Calculated properties

* Zr5Cu2Al (I4/mmm, #139), (100) surface, 10.7 Å film: HSE06 calculated band gap Eg 0.00 eV
* Cu2V2O7 (Fdd2, #43), (010) surface, 15.2 Å film: HISS (remark: not the ground state) calculated band gap Eg 3.52 eV [lab value: bulk Cu2V2O7 (Fdd2): band gap = 2.13 eV (powder, diffuse reflectance)]